First-principles data

Crystal	Symmetry	System	Theory	Calculated band gap [eV]	expt.
LaRhP	I41md, tetragonal	-0.8% uniaxial strain along [110]	HSE06 hybrid DFT	0.0	unstrained LaRhP (I41md): band gap 0 eV (a metal, no gap)
rhombohedral lanthanum aluminum oxide	R-3c, rhombohedral	+1.5% shear strain between [1-100] and [11-20]	r2SCAN0	6.2	unstrained LaAlO3 (R-3c): band gap 5.6 eV (single crystal, optical measurement)
GaAl5SbAs5	P3m1, trigonal	-1.5% biaxial strain in the (0001) plane	evGW0@r2SCAN	1.3	-
MgZn3S2Se2	Amm2	-	evGW0@PBEsol	3.1	-